At the DFT (PBE) level, Br substituting for Se (site 2 of 3) in Mo2SSe3 (P3m1) (1 in 12) shows a calculated widest gap near the Fermi level of 0.423 eV and a calculated gap between filled and empty levels of 0.000 eV.

At the HSE06@PBE level, TaNbO5 (Pm, #6) shows a calculated widest gap near the Fermi level of 3.647 eV and a calculated gap between filled and empty levels of 3.647 eV.

At the TPSS level, GeSi3 (P2/m, #10) shows a calculated widest gap near the Fermi level of 0.274 eV and a calculated gap between filled and empty levels of 0.274 eV.

At the PBEsol+D3(BJ) level, Ca3PbF8 (Pm-3m, #221) shows a calculated widest gap near the Fermi level of 4.992 eV and a calculated gap between filled and empty levels of 4.992 eV.

At the r2SCAN meta-GGA level, KY2CuS4 (Cmcm, #63) shows a calculated widest gap near the Fermi level of 1.190 eV and a calculated gap between filled and empty levels of 1.190 eV.

At the HSE06@PBE level, tetragonal CaWO4 shows a calculated widest gap near the Fermi level of 5.838 eV and a calculated gap between filled and empty levels of 5.838 eV.

At the r2SCAN+rVV10 level, a neutral Al-on-P antisite in AlPS2Se2 (P-4) (24-atom cell) shows a calculated widest gap near the Fermi level of 1.982 eV and a calculated gap between filled and empty levels of 0.000 eV.

Experiment gives undoped ScTlS2 (P63/mmc) a band gap of 1.51 eV (optical). At the DFT (PBEsol) level, a nitrogen substitutional on sulfur in ScTlS2 (P6_3/mmc, #194) (substituted fraction x = 1/16) shows a calculated widest gap near the Fermi level of 0.826 eV and a calculated gap between filled and empty levels of 0.000 eV.

At the HSE06@PBE level, Ge3Si5 (R3m, #160) shows a calculated widest gap near the Fermi level of 1.137 eV and a calculated gap between filled and empty levels of 1.137 eV.

When undoped PbS (Fm-3m) is measured, the band gap is 0.41 eV (direct). According to mBJ, Te substituting for S in galena (PbS) (Fm-3m) (1 in 16) has a calculated widest gap near the Fermi level of 1.124 eV and a calculated gap between filled and empty levels of 1.124 eV.

At the HSE06 hybrid DFT level, a neutral hafnium-on-zirconium antisite (site 1 of 2) in Zr2HfSiO8 (Cmm2, #35) (24-atom supercell) shows a calculated widest gap near the Fermi level of 4.152 eV and a calculated gap between filled and empty levels of 4.152 eV.

At the DFT (PBEsol) level, a carbon substitutional on nitrogen (next to 3 Ga and 1 In) in InGa3Al2N6 (P3m1, #156) (substituted fraction x = 1/18) shows a calculated widest gap near the Fermi level of 1.239 eV and a calculated gap between filled and empty levels of 0.000 eV.

According to HSE06 hybrid DFT, Si substituting for B in BSb (F-43m) (1 in 16) has a calculated widest gap near the Fermi level of 0.810 eV and a calculated gap between filled and empty levels of 0.000 eV.

According to DFT (PBE), a neutral Ti vacancy in a sheet of HfTiS4 (36-atom cell) has a calculated widest gap near the Fermi level of 0.528 eV and a calculated gap between filled and empty levels of 0.000 eV.

According to PBE+D3(BJ), SnGeS4 (P3m1, #156) has a calculated widest gap near the Fermi level of 0.496 eV and a calculated gap between filled and empty levels of 0.496 eV.

Experiment gives undoped C (diamond, Fd-3m) a band gap of 5.47 eV. At the r2SCAN meta-GGA level, substitutional phosphorus in diamond (C) (substituted fraction x = 1/32) shows a calculated widest gap near the Fermi level of 3.856 eV and a calculated gap between filled and empty levels of 0.000 eV.